Crystal & Space group & System & Theory & Result & experimental value \\
\hline
calcium orthostannate (Ca₂SnO₄) & Pbam, No. 55 & - & HSE & theoretical largest eigenvalue gap in the neighborhood of the Fermi level 4.510 eV; theoretical energy separation between the highest filled and lowest empty states 4.510 eV & band gap 5.05 eV \\
GaAl₃As₂Sb₂ & R3m, No. 160 & - & PBE0 & theoretical largest eigenvalue gap in the neighborhood of the Fermi level 1.202 eV; theoretical energy separation between the highest filled and lowest empty states 1.202 eV & - \\
Cu₂SiS₃ & Cm, No. 8 & Se substituting for S (next to 3 Cu and 1 Si), substitution level 1/18 & r²SCAN & theoretical largest eigenvalue gap in the neighborhood of the Fermi level 1.496 eV; theoretical energy separation between the highest filled and lowest empty states 1.496 eV & undoped Cu2SiS3 (Cc): band gap 2.56 eV (powder) \\
ordered In₀.₆Al₀.₄Sb & Cm, No. 8 & - & r2SCAN50+SOC & theoretical largest eigenvalue gap in the neighborhood of the Fermi level 2.801 eV; theoretical energy separation between the highest filled and lowest empty states 2.801 eV & - \\
AgAlSe₂O₈ & C2/m, No. 12 & In substituting for Al, substitution level 1/4 & HSE & theoretical largest eigenvalue gap in the neighborhood of the Fermi level 3.435 eV; theoretical energy separation between the highest filled and lowest empty states 3.435 eV & - \\
Ag₃MnP₂O₈ & P1̄, No. 2 & neutral Ag vacancy (5-fold site), supercell of 42 atoms & HSE & theoretical largest eigenvalue gap in the neighborhood of the Fermi level 2.120 eV; theoretical energy separation between the highest filled and lowest empty states 2.120 eV; net spin magnetic moment per cell 11 Bohr magnetons; maximum site-projected spin moment 3.502 Bohr magnetons & - \\
stannite Cu2HgSiTe4 & I-42m & Ag substituting for Hg, 1 in 5 & HSE & theoretical largest eigenvalue gap in the neighborhood of the Fermi level 0.907 eV; theoretical energy separation between the highest filled and lowest empty states 0.000 eV & - \\
cadmium indium selenide (CdIn₂Se₄) & I4̄2m, No. 121 & neutral In on the Cd site, supercell of 28 atoms & HSE & theoretical largest eigenvalue gap in the neighborhood of the Fermi level 1.556 eV; theoretical energy separation between the highest filled and lowest empty states 0.000 eV & undoped CdIn2Se4 (phase not stated): band gap 1.55 eV (298 K) \\